Calculated properties

Crystal; Space group; System; Functional; Remark; Result; experiment
CsSbS2; P21/c; on the r2SCAN+rVV10 structure; HSE; -; computed band gap 2.63 eV; -
A15 Mo3Al; -; -; PBE0; -; formation energy -0.26 eV/atom; -
K3SmGa3B12S12I; P6322, #182; -; r²SCAN; -; formation energy -0.94 eV/atom; -
Cu3N; Pm-3m; -; r2SCANh; without LO-TO splitting; highest zone-center phonon frequency 675 cm-1; Cu3N (cubic anti-ReO3, Pm-3m): highest zone-centre phonon = 629.1 cm⁻¹ (film, FTIR reflectivity and transmissivity)
orthorhombic YFeO3; Pnma; -; PBE0; -; formation energy -2.78 eV/atom; -
Pb4(BO3)2(SO4); P21/c, #14; geometry optimized with r2SCAN; HSE; -; computed band gap 4.21 eV; band gap = 4.03 eV (monoclinic)
Fe2B2O5 (iron pyroborate); P-1, #2; -; HSEsol; in its own antiferromagnetic order; net magnetic moment 0.00 μB/atom; -
stibnite-type bismuth(III) sulfide; -; -; PBE0; -; "isotropic shear modulus 11.8 GPa; isotropic Young's modulus 30.4 GPa; isotropic Poisson's ratio 0.291; elastic constant C11 22.6 GPa; elastic constant C12 12.6 GPa; elastic constant C13 11.1 GPa"; Young's modulus = 41.5 GPa
LuAu2; I4/mmm, #139; -; RPBE; -; "lattice constant a 3.725 Å; lattice constant c 9.068 Å"; a = 3.623, c = 8.875 Å (MoSi2 type)
InBr3 (indium(III) bromide); C2/m, #12; -; r2SCAN0; -; computed band gap 4.95 eV; -
NaCl-type dysprosium arsenide; -; -; rVV10; -; volume 25.1 Å³/atom; volume = 24.14 Å³/atom (diffraction)
epsilon-Cu3Sn; Cmcm, #63; -; rVV10; -; formation energy 0.04 eV/atom; Cu3Sn (ε): formation enthalpy = -30 kJ/mol, or -0.0777 eV/atom